Simulation summary

AlAuSc in P63mc, #186 | PET-OMat-S (machine-learned potential) | volume: 18.6 Å³/atom
D022 Pd3Nb | PET-OMAD-S (machine-learned potential) | volume: 15.0 Å³/atom [experimental value: volume = 14.90 Å³/atom (diffraction)]
ordered Hf0.5Zr0.5C in I41/amd, #141 | AM05 | volume: 12.5 Å³/atom
zinc-blende AlAs in F-43m, #216, -1% uniaxial strain along [001] | PBE+D3(BJ) | volume: 22.7 Å³/atom [experimental value: unstrained AlAs (F-43m): volume = 22.67 Å³/atom (diffraction)]
phi-In2Ag, +0.5% biaxial strain in the (001) plane | DFT (PBEsol) | volume: 21.9 Å³/atom [experimental value: unstrained In2Ag (I4/mcm): volume = 22.17 Å³/atom (diffraction)]
Zr2HfCN2 in I4/mmm | DFT (PBEsol) | volume: 12.0 Å³/atom
Pd2Ta in Immm, #71 | DFT (PBEsol) | volume: 15.3 Å³/atom [experimental value: volume = 15.36 Å³/atom (diffraction)]
zinc-blende BP, at 8 GPa | GFN1-xTB (tight binding) | volume: 11.4 Å³/atom [experimental value: BP (F-43m) at ambient pressure: volume = 11.77 Å³/atom (diffraction)]